Computed values

Compound & Space group & System & Functional & Remark & Calculated band gap [eV] & expt. \\
\hline
zinc-blende ZnSe & F-43m & (110) surface, 8.1 Å film & DFT-HSE06 & - & 2.9 & bulk ZnSe (F-43m): band gap 2.82 eV \\
rhombohedral ordered Sn$_{0.25}$Ge$_{0.75}$ & R3m, no. 160 & (11$\bar{2}$0) surface, 4.2 Å film, hydrogen-capped & DFT-r2SCAN & - & 1.9 & - \\
cubic indium(III) nitride & F$\bar{4}$3m, no. 216 & (110) surface, 10.6 Å film & DFT-r2SCAN & - & 0.6 & bulk InN (zincblende, F-43m): band gap 0.61 eV (direct) \\
rhombohedral Sb$_2$Se$_2$Te & R3m, no. 160 & - & HSE06@PBE & doubtful: the step to a band edge, which was taken from another method's bands, may not hold here & 0.2 & - \\